Calculated properties

formula & symmetry & system & method & remark & result & observed \\
\hline
face-centered cubic Ru & - & - & r2SCAN & - & lattice constant a 3.790 Å; density 12.34 g/cm³; mean distance to the nearest neighbour 2.680 Å; mean distance from Ru to its 12 nearest neighbours 2.680 Å & Ru (hexagonal, P63/mmc): density = 12.1 g/cm³ (293 K) \\
MgHfIrAl & F$\bar{4}$3m & - & HSE06 & - & volume 16.6 Å³ per atom & - \\
ordered Mg$_{0.75}$Hg$_{0.25}$S & Cmmm & - & GW (G0W0@PBEsol) & - & calculated smallest direct gap 1.041 eV & - \\
LaHTeSe & Pm & - & rVV10 & - & shear modulus (Hill average) 15.61 GPa; Young's modulus (Hill average) 41.09 GPa; Poisson's ratio (Hill average) 0.316 & - \\
Li2PtSb & F-43m & - & PBEsol & - & density of states within about 0.2 eV of the Fermi level 0.299 states/eV per atom; mean Fermi velocity 8.335 10⁵ m/s; shear modulus (Hill average) 33.32 GPa; Young's modulus (Hill average) 89.02 GPa; elastic constant C11 106.3 GPa; elastic constant C12 82.32 GPa & - \\
FeNi$_2$Ag & R$\bar{3}$m & - & PBEsol & - & longitudinal speed of sound in a polycrystal 5.267 km/s; transverse speed of sound in a polycrystal 2.612 km/s; elastic Debye temperature 378.2 K & - \\
Y$_3$Cu & P4/mmm & - & MS2 & - & density of states within about 0.2 eV of the Fermi level 1.422 states/eV per atom; mean Fermi velocity 2.331 10⁵ m/s & - \\
Sc$_3$N$_2$S & Immm & - & HSE06 & - & lowest optical phonon at the zone centre (negative if imaginary) 140.4 cm⁻¹ & - \\
ScAgSe$_2$ & P$\bar{3}$m1 & 1 GPa & PET-OMAD-S (machine-learned potential) & - & volume 20.5 Å³ per atom & - \\
Ta2Co & I4/mcm & -3% biaxial strain in the (001) plane & r2SCAN & - & density of states within about 0.2 eV of the Fermi level 0.807 states/eV per atom; energy relative to the unstrained cell 41.85 meV/atom; mean in-plane stress, positive in tension -15.09 GPa & - \\
GaAl$_2$B$_2$N$_5$ & Imm2 & - & LDA & doubtful & hole mass (harmonic mean over directions) 0.692 m_e & - \\
NiO & R$\bar{3}$m & - & mBEEF & - & volume 9.1 Å³ per atom & NiO (Fm-3m): volume = 9.12 Å³/atom (diffraction) \\
Ca$_4$SnN$_4$ & P$\bar{1}$ & same cell size and shape as Ca$_4$TiN$_4$ & r2SCAN50 & - & calculated smallest direct gap 4.758 eV & - \\
Al5P4As & I-4 & at 1.5 GPa & r2SCAN & - & calculated band gap 1.85 eV & - \\
C$_3$IN & P2$_1$/m & same cell size and shape as C$_3$BrN & rVV10 & - & calculated band gap 2.46 eV & - \\
BaZrO$_3$ & R$\bar{3}$c & - & HSE06 & doubtful & highest zone-centre vibration of the computed cell 811.9 cm⁻¹ & - \\
ordered Sn$_{1.5}$Si$_{1.5}$Pb & P3m1 & - & AM05 & - & formation energy 0.31 eV per atom & - \\
ScLu2AlO6 & C2/m & - & r2SCAN & - & electron effective mass 0.62 electron masses & - \\
CsKPt3Se4 & Fmm2 & - & r2SCAN & - & volume 28.7 Å³ per atom & - \\
Zr2Co2Ag & Immm & - & EAM (force field) & doubtful: it relaxed to a cell whose proportions differ from the given one's by over 8% & volume 16.8 Å³ per atom & - \\
famatinite Cu$_3$SbS$_4$ & - & +2% axial strain in the [100] direction & r2SCAN & - & volume 19.5 Å³ per atom & unstrained Cu3SbS4 (I-42m): volume = 19.55 Å³/atom (diffraction) \\
LiBaInBi$_2$ & I$\bar{4}$m2 & - & PBEsol & - & formation energy -0.60 eV per atom & - \\
BaMgHg$_2$Al$_2$ & P$\bar{3}$m1 & - & BEEF-vdW & - & volume 26.0 Å³ per atom & - \\
Ag$_2$CuSbTe$_4$ & I$\bar{4}$2m & +2% axial strain in the [100] direction & LDA & - & volume 30.2 Å³ per atom & - \\
WHf$_3$Te$_8$ & P$\bar{6}$m2 & - & rSCAN & doubtful: it includes the strain energy of another functional's geometry & formation energy -0.61 eV per atom & - \\
W$_5$Ag & Cmmm & (001) in-plane biaxial strain of +2%, no out-of-plane cell relaxation & EAM (force field) & without LO-TO splitting & highest zone-center phonon 215 cm⁻¹ & - \\
ordered CdSe$_{0.25}$Te$_{0.75}$ & P$\bar{4}$m2 & - & LDA & - & volume 32.0 Å³ per atom & - \\
BaAu$_3$Ga & I4mm & - & r2SCAN & - & density of states within about 0.2 eV of the Fermi level 0.427 states/eV per atom; Drude plasma energy (mean over directions) 4.041 eV; Drude plasma energy (in the basal plane) 4.325 eV; Drude plasma energy (along c) 3.401 eV; resistivity times mean free path, ρλ (mean over directions) 20.89 10⁻¹⁶ Ω m²; resistivity times mean free path, ρλ (in the basal plane) 18.84 10⁻¹⁶ Ω m² & - \\
Ca$_2$La$_4$CoNi$_3$ & Cm & - & LDA & doubtful: it includes the strain energy of another functional's geometry & energy of mixing from CaLa2Ni2 and CaLa2Co2 in the Cmmm structure -5.058 meV/atom & - \\
KAlS$_2$ & R$\bar{3}$m & - & HSE06 & - & elastic Debye temperature 445.1 K & - \\
La$_2$Mn$_2$O$_3$S$_2$ & I4/mmm & same cell size and shape as La$_2$Fe$_2$O$_3$S$_2$ & WC & - & calculated band gap 0.00 eV & - \\
BaSrNi$_2$Si$_2$ & Imma & - & BEEF-vdW & - & density of states within about 0.4 eV of the Fermi level 0.721 states/eV per atom; energy of mixing from BaNiSi and SrNiSi in the P4/nmm structure -0.131 meV/atom & - \\